Computed values

crystal & symmetry & method & result & measured \\
\hline
Ni$_9$Al$_2$Si & P4/mmm & r²SCAN & net spin moment 0.18 Bohr magnetons per atom & - \\
Hf2Cu2Be15 & R-3m & r²SCAN & mean atomic volume 9.6 A^3/atom & - \\
AlB2-type DyGa$_2$ & - & r²SCAN & ħω_p 4.90 eV; Fermi velocity v$_F$ (rms) 7.25 ×10⁵ m/s; ρ$_0$ × λ 15.3 ×10⁻¹⁶ Ω m²; lowest free-carrier plasma energy 4.31 eV; largest principal value of ω$_p$ 5.17 eV; ρλ along the most favorable axis 14.2 ×10⁻¹⁶ Ω m² & - \\
SrAg$_2$HgBr$_6$ & R3 & r²SCAN+rVV10 & E$_{hull}$ 55 meV/atom; atomization energy per atom 2.80 eV per atom; D$_{calc}$ 5.53 g/cc; DFT+SOC formation energy -1.003 eV per atom & - \\
SrF$_4$ & C2/m & r²SCAN shifted to the HSE06 gap & index of refraction at 57° to the a-axis for a wavelength of 589 nm 1.41; refractive index for 589 nm light polarised parallel to the b-axis 1.44; refractive index at 589 nm at 30° to the c axis 2.77 & - \\
V9O21(PO4) & I-4 & r²SCAN & number of 3d electrons per vanadium atom in filled states 2.9; mean energy of the filled vanadium 3d states measured from the valence band edge -3.76 eV; number of 3p electrons per phosphorus atom in filled states 1.0; mean energy of the filled phosphorus 3p states measured from the valence band edge -5.74 eV; number of 2p electrons per oxygen atom in filled states 4.7; mean energy of the filled oxygen 2p states measured from the valence band edge -2.81 eV & - \\
Rb$_2$K$_3$OsO$_6$ & C2/m & r²SCAN & site-averaged Os spin moment (incl. induced contributions) 1 Bohr magnetons & - \\
C10H14MnN8O2 & P-1 & HSE & calculated direct band gap 5.23 eV & - \\
silver bismuth diselenide & I4$_1$/amd & HSE & calculated direct band gap 0.39 eV; calculated band-gap energy (incl. SOC) 0.00 eV & AgBiSe2 (P-3m1): band gap 0.6 eV (at an unstated temperature) \\
CeZr$_2$N$_4$ & R$\bar{3}$m & r²SCAN & shortest Zr–N distance 2.11 Å; shortest Ce–N distance 2.39 Å & - \\
Tl$_2$PbCuF$_6$ & P$\bar{1}$ & r²SCAN & calculated energy band gap 1.39 eV & - \\
Ba$_3$MgMo$_2$O$_9$ & C2 & HSE & calculated energy band gap 1.21 eV & - \\
C$_{10}$H$_{12}$IN$_3$O & P$\bar{1}$ & HSE & calculated energy band gap 3.34 eV & - \\
Na$_5$AgGe$_2$S$_7$ & C2/c & HSE & calculated direct band gap 2.94 eV; calculated band-gap energy (incl. SOC) 2.93 eV & - \\
ScHf$_3$Sn$_2$C$_2$ & P3m1 & r²SCAN & real part of the dielectric constant at a wavelength of 633 nm 3.7; imaginary part of the dielectric function at 633 nm 16 & - \\
Fr$_4$K$_2$BiSb & P$\bar{6}$m2 & r²SCAN+rVV10 & shortest K–Bi distance 3.62 Å; shortest K–Sb distance 3.62 Å; smallest francium–francium separation d$_{min}$ 4.04 Å; shortest Fr–Sb distance 4.11 Å & - \\